First-principles data

Task: estimate the BLYP result for zinc-blende mercury sulfide (uniaxially strained by +1% along [001]) (remark: without LO-TO splitting).
Answer: ω_max(Γ) 136 cm⁻¹
When HgS (F-43m) is measured, the highest zone-centre phonon is 177 cm⁻¹ (film, optical spectra).